monoclinic La4Al2O9 (No. 14); r2SCAN; shear modulus of elasticity 55.8 GPa; modulus of elasticity 145 GPa; Poisson's coefficient ν 0.30; calculated density 5.28 g/cm3; inverse volume compressibility 117 GPa; universal anisotropy index (5G_V/G_R + K_V/K_R − 6) 0.09
CsTbCdSe3 (Cmcm); r²SCAN+rVV10; shear modulus of elasticity 18.2 GPa; modulus of elasticity 44.6 GPa; Poisson's coefficient ν 0.23; calculated density 5.70 g/cm3; inverse volume compressibility 25.8 GPa; universal anisotropy index (5G_V/G_R + K_V/K_R − 6) 0.94 [experiment: density 5.682 g/cm³ (orthorhombic, 153 K, X-ray density)]
hexagonal BaMn(CO3)F2 (No. 176); r²SCAN+U; shear modulus of elasticity 32.9 GPa; modulus of elasticity 84.8 GPa; Poisson's coefficient ν 0.29; calculated density 4.67 g/cm3; inverse volume compressibility 63.7 GPa; universal anisotropy index (5G_V/G_R + K_V/K_R − 6) 0.19
orthorhombic Mg2ZrIn3 (No. 65); r2SCAN; shear modulus of elasticity 43.6 GPa; modulus of elasticity 108 GPa; Poisson's coefficient ν 0.24; calculated density 6.17 g/cm3; inverse volume compressibility 69.0 GPa; universal anisotropy index (5G_V/G_R + K_V/K_R − 6) 0.14
L12 LaSn3; r2SCAN; shear modulus of elasticity 24.4 GPa; modulus of elasticity 64.3 GPa; Poisson's coefficient ν 0.32; calculated density 7.43 g/cm3; inverse volume compressibility 59.3 GPa; universal anisotropy index (5G_V/G_R + K_V/K_R − 6) 0.86 [experiment: Young's modulus 64 GPa (nanoindentation), bulk modulus 51.5 GPa (295 K, from elastic constants of the neutron phonon dispersion)]
orthorhombic YCo2CP (No. 63); r2SCAN; shear modulus of elasticity 101 GPa; modulus of elasticity 253 GPa; Poisson's coefficient ν 0.26; calculated density 6.61 g/cm3; inverse volume compressibility 173 GPa; universal anisotropy index (5G_V/G_R + K_V/K_R − 6) 0.19
tetragonal SrNbO3 (No. 127); r2SCAN; shear modulus of elasticity 89.3 GPa; modulus of elasticity 230 GPa; Poisson's coefficient ν 0.29; calculated density 5.80 g/cm3; inverse volume compressibility 177 GPa; universal anisotropy index (5G_V/G_R + K_V/K_R − 6) 0.41
monoclinic WRuPt4 (No. 12); r2SCAN; shear modulus of elasticity 134 GPa; modulus of elasticity 350 GPa; Poisson's coefficient ν 0.30; calculated density 19.8 g/cm3; inverse volume compressibility 296 GPa; universal anisotropy index (5G_V/G_R + K_V/K_R − 6) 0.39
orthorhombic ZnBeTe2 (No. 33); r²SCAN+rVV10; shear modulus of elasticity 32.5 GPa; modulus of elasticity 81.8 GPa; Poisson's coefficient ν 0.26; calculated density 5.46 g/cm3; inverse volume compressibility 56.2 GPa; universal anisotropy index (5G_V/G_R + K_V/K_R − 6) 0.22
tetragonal SrZn2AlSn (No. 107); r2SCAN; shear modulus of elasticity 29.5 GPa; modulus of elasticity 75.1 GPa; Poisson's coefficient ν 0.27; calculated density 5.37 g/cm3; inverse volume compressibility 54.8 GPa; universal anisotropy index (5G_V/G_R + K_V/K_R − 6) 0.13
triclinic C24H28N2O6 (No. 2); r²SCAN+rVV10; shear modulus of elasticity 5.5 GPa; modulus of elasticity 14.5 GPa; Poisson's coefficient ν 0.32; calculated density 1.41 g/cm3; inverse volume compressibility 12.0 GPa; universal anisotropy index (5G_V/G_R + K_V/K_R − 6) 3.6
Ca2NiRh4B4 (Fmmm); r2SCAN; shear modulus of elasticity 95.1 GPa; modulus of elasticity 239 GPa; Poisson's coefficient ν 0.26; calculated density 6.88 g/cm3; inverse volume compressibility 158 GPa; universal anisotropy index (5G_V/G_R + K_V/K_R − 6) 0.38
Au2S (P4/nmm); r²SCAN+rVV10; shear modulus of elasticity 12.9 GPa; modulus of elasticity 34.5 GPa; Poisson's coefficient ν 0.34; calculated density 10.5 g/cm3; inverse volume compressibility 29.9 GPa; universal anisotropy index (5G_V/G_R + K_V/K_R − 6) 7.7 [experiment: Au2S (cubic cuprite-type, Pn-3m): bulk modulus 16.4 GPa (powder, 300 K, diamond-anvil cell synchrotron XRD); Au2S (cubic, Pn-3m): density 11 g/cm³ (298 K)]
SrIrGa2 (Cmcm); r2SCAN; shear modulus of elasticity 31.5 GPa; modulus of elasticity 81.6 GPa; Poisson's coefficient ν 0.30; calculated density 8.11 g/cm3; inverse volume compressibility 63.8 GPa; universal anisotropy index (5G_V/G_R + K_V/K_R − 6) 1.2
α-Bi2Sn2O7 (No. 9); r2SCAN; shear modulus of elasticity 61.0 GPa; modulus of elasticity 156 GPa; Poisson's coefficient ν 0.28; calculated density 8.25 g/cm3; inverse volume compressibility 116 GPa; universal anisotropy index (5G_V/G_R + K_V/K_R − 6) 0.17
hexagonal BaGa(BO3)F2 (No. 176); r2SCAN; shear modulus of elasticity 43.0 GPa; modulus of elasticity 109 GPa; Poisson's coefficient ν 0.27; calculated density 5.08 g/cm3; inverse volume compressibility 72.3 GPa; universal anisotropy index (5G_V/G_R + K_V/K_R − 6) 0.31
hexagonal YCuGe (No. 194); r2SCAN; shear modulus of elasticity 59.8 GPa; modulus of elasticity 149 GPa; Poisson's coefficient ν 0.24; calculated density 6.52 g/cm3; inverse volume compressibility 92.6 GPa; universal anisotropy index (5G_V/G_R + K_V/K_R − 6) 0.44
orthorhombic Ho2ZnS4 (No. 62); r2SCAN; shear modulus of elasticity 31.1 GPa; modulus of elasticity 81.8 GPa; Poisson's coefficient ν 0.31; calculated density 5.26 g/cm3; inverse volume compressibility 72.8 GPa; universal anisotropy index (5G_V/G_R + K_V/K_R − 6) 0.04
tetragonal Ca5Ag2Ga (No. 140); r2SCAN; shear modulus of elasticity 15.1 GPa; modulus of elasticity 39.4 GPa; Poisson's coefficient ν 0.30; calculated density 3.45 g/cm3; inverse volume compressibility 32.9 GPa; universal anisotropy index (5G_V/G_R + K_V/K_R − 6) 0.35
hexagonal Zr3Pd2In3 (No. 189); r2SCAN; shear modulus of elasticity 45.8 GPa; modulus of elasticity 122 GPa; Poisson's coefficient ν 0.33; calculated density 8.43 g/cm3; inverse volume compressibility 116 GPa; universal anisotropy index (5G_V/G_R + K_V/K_R − 6) 0.84
3R-Ta2CS2; r²SCAN+rVV10; shear modulus of elasticity 47.2 GPa; modulus of elasticity 117 GPa; Poisson's coefficient ν 0.24; calculated density 9.09 g/cm3; inverse volume compressibility 50.5 GPa; universal anisotropy index (5G_V/G_R + K_V/K_R − 6) 7.9
BaCaN4 (C2); r2SCAN; shear modulus of elasticity 27.6 GPa; modulus of elasticity 71.1 GPa; Poisson's coefficient ν 0.29; calculated density 4.13 g/cm3; inverse volume compressibility 54.8 GPa; universal anisotropy index (5G_V/G_R + K_V/K_R − 6) 1.2
triclinic CaMnP2O7 (No. 2); r²SCAN+U; shear modulus of elasticity 39.7 GPa; modulus of elasticity 100 GPa; Poisson's coefficient ν 0.26; calculated density 3.43 g/cm3; inverse volume compressibility 61.3 GPa; universal anisotropy index (5G_V/G_R + K_V/K_R − 6) 1.8
BaSc2(SeO3)4 (P-1); r2SCAN; shear modulus of elasticity 22.6 GPa; modulus of elasticity 57.6 GPa; Poisson's coefficient ν 0.27; calculated density 4.05 g/cm3; inverse volume compressibility 37.4 GPa; universal anisotropy index (5G_V/G_R + K_V/K_R − 6) 2.0
rhombohedral PdRhO2 (No. 166); r2SCAN; shear modulus of elasticity 59.3 GPa; modulus of elasticity 162 GPa; Poisson's coefficient ν 0.36; calculated density 8.33 g/cm3; inverse volume compressibility 187 GPa; universal anisotropy index (5G_V/G_R + K_V/K_R − 6) 0.87
C12H16Cl2N2Si (P-1); r²SCAN+rVV10; shear modulus of elasticity 6.3 GPa; modulus of elasticity 16.3 GPa; Poisson's coefficient ν 0.30; calculated density 1.48 g/cm3; inverse volume compressibility 12.8 GPa; universal anisotropy index (5G_V/G_R + K_V/K_R − 6) 2.3
hexagonal Y6RhIn2 (No. 189); r2SCAN; shear modulus of elasticity 25.4 GPa; modulus of elasticity 66.5 GPa; Poisson's coefficient ν 0.31; calculated density 5.70 g/cm3; inverse volume compressibility 58.0 GPa; universal anisotropy index (5G_V/G_R + K_V/K_R − 6) 0.17
La8ZnSi2 (C2/m); r2SCAN; shear modulus of elasticity 10.9 GPa; modulus of elasticity 29.8 GPa; Poisson's coefficient ν 0.36; calculated density 6.21 g/cm3; inverse volume compressibility 35.3 GPa; universal anisotropy index (5G_V/G_R + K_V/K_R − 6) 9.8
hexagonal Hf3Zr3PtBi2 (No. 189); r2SCAN; shear modulus of elasticity 63.4 GPa; modulus of elasticity 162 GPa; Poisson's coefficient ν 0.28; calculated density 11.7 g/cm3; inverse volume compressibility 121 GPa; universal anisotropy index (5G_V/G_R + K_V/K_R − 6) 0.18
hexagonal Na6MnS4 (No. 186); r2SCAN; shear modulus of elasticity 14.6 GPa; modulus of elasticity 38.2 GPa; Poisson's coefficient ν 0.31; calculated density 2.22 g/cm3; inverse volume compressibility 33.0 GPa; universal anisotropy index (5G_V/G_R + K_V/K_R − 6) 0.11
monoclinic La3NTeSe (No. 11); r²SCAN+rVV10; shear modulus of elasticity 27.6 GPa; modulus of elasticity 69.5 GPa; Poisson's coefficient ν 0.26; calculated density 5.81 g/cm3; inverse volume compressibility 46.5 GPa; universal anisotropy index (5G_V/G_R + K_V/K_R − 6) 1.1
hexagonal LiMg(NH3)2(BH4)3 (No. 176); r2SCAN; shear modulus of elasticity 9.2 GPa; modulus of elasticity 23.5 GPa; Poisson's coefficient ν 0.28; calculated density 0.89 g/cm3; inverse volume compressibility 17.6 GPa; universal anisotropy index (5G_V/G_R + K_V/K_R − 6) 0.24